Calculated properties

According to PBE, PbGeSi14 in P-42m, No. 111 (+2% biaxial strain in the (100) plane, other dimensions held) has a theoretical minimum direct band gap of 0.193 eV.
At the PET-OMat-S (machine-learned potential) level, ZrTaAlC in P-3m1, No. 164 shows a ΔEf of -0.61 eV/atom.
According to MACE-MPA-0 (machine-learned potential), Si2GeO6 in C2, No. 5 (+0.8% biaxial strain in the (010) plane) has an elastic strain energy of 0.623 meV atom⁻¹ and a mean in-plane normal stress in the tension-positive convention of 0.917 GPa.
According to MACE-MPA-0 (machine-learned potential), TaVN2 in Imm2, No. 44 has a ΔEf of -0.97 eV/atom.
At the PBEsol level, SnGe2SiO8 in C2 (+3% biaxial strain in the (100) plane, other dimensions held) shows an average nearest-neighbour interatomic distance of 1.719 Å, a shortest Ge–X distance (X in the first shell) of 1.744 Å and a maximum distance from Ge to its first-shell neighbors of 1.758 Å.
At the PET-OMat-S (machine-learned potential) level, ZrTi3Si3Ge in Pm, No. 6 (+2.4% biaxial strain in the (001) plane) shows an elastic strain energy of 13.88 meV atom⁻¹ and a mean in-plane normal stress in the tension-positive convention of 5.648 GPa.
According to MACE-MPA-0 (machine-learned potential), Sr2HfGeO6 in Fm-3m (remark: without LO-TO splitting) has a highest optical phonon frequency at Γ of 778 cm⁻¹.
At the SevenNet-l3i5 (machine-learned potential) level, Ta2MoN3 in P-6m2 shows a lowest optical-branch frequency at the BZ center (negative for an imaginary mode) of 83.81 cm⁻¹.
At the PBE+D3(BJ) level, PbCa3O4 in C2/m, No. 12 shows a theoretical minimum direct band gap of 2.660 eV.
According to PBE+U, Ba3Fe2Si4O14 in C2 has a net spin moment of 0.00 μ_B/atom.
According to r²SCAN, TiFeH2 in Pmma, No. 51 has a net spin moment of 0.49 μ_B/atom.
At the PBE level, ZnSnPAs in I212121, No. 24 (+1% biaxial strain in the (001) plane) shows a maximum distance from As to its first-shell neighbors of 2.643 Å and an out-of-plane strain ε⊥ for the (001) orientation of -0.946 %.
At the PBEsol level, 2H-CuAlO2 in P63/mmc, No. 194 (-4.5% uniaxial strain along [0001]) (remark: doubtful) shows a mean strain normal to the load axis of 1.486 %.
At the PBEsol level, beta-GeTe shows a Voigt-Reuss-Hill Poisson ratio ν_VRH of 0.177, a longitudinal sound velocity vl (polycrystalline) of 4.294 km/s, a transverse acoustic velocity vT in polycrystalline form of 2.690 km/s and a Debye temperature derived from elastic moduli of 298.7 K. As measured, GeTe (R3m) has a Poisson's ratio of 0.27 (resonant ultrasound spectroscopy at room temperature), a longitudinal speed of sound of 3437 m/s, or 3.437 km/s and a transverse speed of sound of 1.8 km/s (polycrystal, resonant ultrasound spectroscopy). As measured, GeTe (trigonal, distorted NaCl, R3m) has a Debye temperature of 205 K (calorimetric, three-dimensional Debye fit, 50 K to room temperature).
At the HSE03 level, TiZrO4 in P-4m2, No. 115 shows a theoretical band gap of 3.61 eV. Measurements on TiZrO4 (alloy, Pbcn) find a band gap of 3.65 eV (diffuse reflectance at room temperature).
At the PBEsol level, InP (+3.6% shear strain between [110] and [001]) shows a lowest optical-branch frequency at the BZ center (negative for an imaginary mode) of 295.2 cm⁻¹.
At the Stillinger-Weber (force field) level, a free-standing 2D crystal of WMoTe4 (-1.5% uniaxial strain in its plane, at right angles to a shortest lattice vector) shows an elastic strain energy of 2.162 meV atom⁻¹ and an in-plane uniaxial stress (+ tensile, − compressive) of -1.253 N/m.
At the rev-vdW-DF2 level, WMoSe2Te2 in P-6m2, No. 187 (+1% biaxial strain in the (0001) plane, other dimensions held) shows a theoretical band gap of 0.65 eV.
At the r²SCAN+rVV10 level, a free-standing 2D crystal of CeTe3 (+2% biaxial strain in its plane) shows an electron work function of 5.11 eV.
According to LDA, Cu (at 1.5 GPa) has a volume per atom of 10.8 A^3/atom. When Cu (Fm-3m) at ambient pressure is measured, the volume is 11.81 Å³/atom (diffraction).
According to PBE0, AlVO4 in I-4m2, No. 119 (+1% biaxial strain in the (100) plane, other dimensions held) has a theoretical band gap of 2.39 eV.
At the HSE06+D4 level, InGaO3 in Cm, No. 8 (-2.4% biaxial strain in the (010) plane, other dimensions held) shows a theoretical minimum direct band gap of 3.471 eV. In the lab, unstrained InGaO3 (β-Ga2O3 type, C2/m) shows a band gap of 3.3 eV (approximate).
According to LDA, WMo2VS8 in Imm2 has a ΔEf of -1.17 eV/atom.
According to PBE, CdMnO2 in R-3m (at 15 GPa) has a ⟨vF⟩ of 2.459 10⁵ m/s and a highest spin moment of any atom of 4.275 μB.